First-principles data

When manganese iron oxide (MnFeO₃) [R3, No. 146] is calculated with PBEsol, the net magnetic moment μ is 0.7 μ_B/atom. We ran rVV10 on SrHgAsI [R-3m] and found that its min. optical phonon freq. at Γ (imag. as negative) is 14.86 1/cm. When barium manganese arsenide (BaMnAs) [P4/nmm, No. 129] is calculated with PBEsol, the formation energy from the elements is -0.6 eV per atom. When CaSn4Se3S2 [Cm] is calculated with sX-LDA, the theoretical energy gap is 0.5 eV. We ran r2SCAN on Ti₃AsN₂ [P6₃/mmc, No. 194] and found that its D(E) averaged from about 0.4 eV below to about 0.4 eV above E_F is 0.503 states/eV per atom. When ordered Cd₀.₄Hg₀.₄Zn₀.₂S [R3m, No. 160] ((0001) in-plane biaxial strain of +0.75%) is calculated with Stillinger-Weber (force field) (remark: without LO-TO splitting), the top zone-centre optical mode is 440 1/cm. When ε-Co₃N is calculated with PBEsol (remark: without LO-TO splitting), the top zone-centre optical mode is 592 1/cm. When SrOs2O6 [P-31m] is calculated with SevenNet-l3i5 (machine-learned potential), the bulk modulus is 82 GPa. When the Sc-Hf-Zn compound ScHfZn₄ [P4/mmm, No. 123] is calculated with HSE06, the formation energy from the elements is -0.2 eV per atom. We ran r2SCAN on VTl2F4 [I4/mmm] (+2.4% biaxial strain in the (001) plane) and found that its net magnetic moment μ is 0.4 μ_B/atom. Experiment gives BP (F-43m) a smallest direct gap of 4.25 eV (film, photo- and electroreflectance). We ran r2SCAN on zinc-blende BP [F-43m] (-1.2% uniaxial strain along [001]) and found that its theoretical lowest direct band-gap energy E_dir is 3.503 eV. We ran r2SCAN on strontium cadmium oxide (SrCd₃O₄) [Pm-3m, No. 221] (lattice fixed to that of SrCa₃O₄) (remark: doubtful: the gap is so narrow that the bands may be crossed or inverted) and found that its theoretical energy gap is 0.1 eV.